{"formula": "Pb4SnS3Se2", "sg": "I4/mmm", "case": "+2.4% biaxial strain in the (110) plane", "xc": "GGA-PBEsol", "volume per atom [Å^3/atom]": 27.6}
{"formula": "Co2PdSiO4", "sg": "Fmm2, no. 42", "xc": "GGA-PBEsol", "volume per atom [Å^3/atom]": 11.4}
{"formula": "Lu2Pt3PdGa2", "sg": "P3m1, no. 156", "xc": "r²SCAN", "volume per atom [Å^3/atom]": 18.0}
{"formula": "Ca4Mg2As2BiSb", "sg": "Cm, no. 8", "xc": "GGA-PBEsol", "volume per atom [Å^3/atom]": 27.6}
{"formula": "Ta2Re4Mo", "sg": "C2/m", "xc": "vdW-DF2", "volume per atom [Å^3/atom]": 16.8}
{"formula": "Mo2Co3Al", "sg": "Cmmm, no. 65", "case": "P = 6 GPa", "xc": "r²SCAN", "volume per atom [Å^3/atom]": 12.0}
{"formula": "Tl3AsS3", "sg": "R3m, no. 160", "case": "biaxial ε_∥ = +1.6%, (0001) plane", "xc": "LAK", "volume per atom [Å^3/atom]": 30.6, "experiment": "unstrained Tl3AsS3 (R3m): volume 26.41 Å³/atom (diffraction)"}
{"formula": "SbGaSeTe2", "sg": "R3m, no. 160", "case": "P = 4 GPa", "xc": "rev-vdW-DF2", "volume per atom [Å^3/atom]": 25.7}
{"formula": "Cd3PbS3Se", "sg": "P4/mmm, no. 123", "xc": "GGA-PBEsol", "volume per atom [Å^3/atom]": 21.9}
{"formula": "UAuP2", "sg": "I4/mmm, no. 139", "xc": "GGA-PBEsol", "volume per atom [Å^3/atom]": 17.0}
{"formula": "Mg2HfTiIr2Zn2", "sg": "P-4m2, no. 115", "xc": "SOGGA", "volume per atom [Å^3/atom]": 15.5}
{"formula": "Pb2Cr3As2O2", "sg": "I-4m2, no. 119", "case": "biaxial ε_∥ = -3%, (001) plane", "xc": "HSE", "remark": "doubtful: it relaxed to a cell whose proportions differ from the given one's by over 8%", "volume per atom [Å^3/atom]": 17.3}
{"formula": "ZrZnInAl", "sg": "Pmmm, no. 47", "xc": "HSE", "volume per atom [Å^3/atom]": 18.4}
{"formula": "Sr2CaMgCl8", "sg": "Cmmm", "xc": "TM", "volume per atom [Å^3/atom]": 28.6}
{"formula": "ZnAl2B6", "sg": "P6/mmm, no. 191", "xc": "AM05", "volume per atom [Å^3/atom]": 8.5}
{"formula": "L12 TiPd3", "sg": "Pm-3m, no. 221", "case": "-1.2% strain applied along the [111] axis", "xc": "HSE", "volume per atom [Å^3/atom]": 14.6, "experiment": "unstrained TiPd3 (Pm-3m): volume 13.94 Å³/atom (diffraction)"}
{"formula": "Sb6SeS5", "sg": "P1, no. 1", "case": "P = 1 GPa", "xc": "r2SCAN+D3(BJ)", "volume per atom [Å^3/atom]": 26.2}
{"formula": "C30H32N2O2", "sg": "P-1", "case": "at 2 GPa", "xc": "r2SCAN+D3(BJ)", "volume per atom [Å^3/atom]": 7.6, "experiment": "C30H32N2O2 (P-1) at ambient pressure: volume 9.14 Å³/atom (293 K, diffraction)"}
{"formula": "Sb3AsTe3", "sg": "R-3m, no. 166", "xc": "rev-vdW-DF2", "volume per atom [Å^3/atom]": 30.6}
{"formula": "Sn3Si2", "sg": "R-3m", "case": "+2% biaxial strain in the (0001) plane", "xc": "r²SCAN", "volume per atom [Å^3/atom]": 29.6}
{"formula": "barium dititanate (BaTi2O5)", "sg": "Pnma, no. 62", "case": "-0.8% strain applied along the [010] axis", "xc": "r²SCAN", "volume per atom [Å^3/atom]": 13.8, "experiment": "unstrained BaTi2O5 (C2): volume 12.70 Å³/atom (293 K, diffraction)"}
{"formula": "TlGa2", "sg": "I4/mmm, no. 139", "xc": "SevenNet-l3i5 (machine-learned potential)", "volume per atom [Å^3/atom]": 23.6}
{"formula": "PbGe3SSe3", "sg": "Cm", "case": "-0.75% uniaxial strain along [010]", "xc": "HISS", "volume per atom [Å^3/atom]": 24.7}
{"formula": "Pb2SnTiO6", "sg": "P4mm, no. 99", "xc": "SevenNet-l3i5 (machine-learned potential)", "volume per atom [Å^3/atom]": 13.8}
{"formula": "Zr6AuSn", "sg": "Pm-3, no. 200", "xc": "r2SCAN+rVV10", "volume per atom [Å^3/atom]": 21.3}
{"formula": "Mg5SSeTe3", "sg": "R3m, no. 160", "case": "+2.4% strain applied along the [1-100] axis", "xc": "GGA-PBEsol", "volume per atom [Å^3/atom]": 29.7}
{"formula": "Mn2Pd3Ni3", "sg": "Pmmm", "xc": "HISS", "remark": "doubtful: it relaxed to a cell whose proportions differ from the given one's by over 8%", "volume per atom [Å^3/atom]": 14.2}
{"formula": "FeCo2Ni", "sg": "I-4m2, no. 119", "case": "biaxial ε_∥ = -1.6%, (001) plane", "xc": "MEAM (force field)", "volume per atom [Å^3/atom]": 11.1}
{"formula": "Ni5RuAl6", "sg": "Cmmm", "xc": "vdW-DF3-opt1", "volume per atom [Å^3/atom]": 12.0}
{"formula": "Sc8Fe3RuPd4", "sg": "I4/mmm, no. 139", "case": "+1% strain applied along the [001] axis", "xc": "GGA-PBEsol", "volume per atom [Å^3/atom]": 16.1}
{"formula": "PbHg3Te4", "sg": "P-43m, no. 215", "xc": "GGA-PBEsol", "volume per atom [Å^3/atom]": 37.4}
{"formula": "SrAu5Zn", "sg": "I-4m2, no. 119", "case": "P = 5 GPa", "xc": "GGA-PBEsol", "volume per atom [Å^3/atom]": 18.3}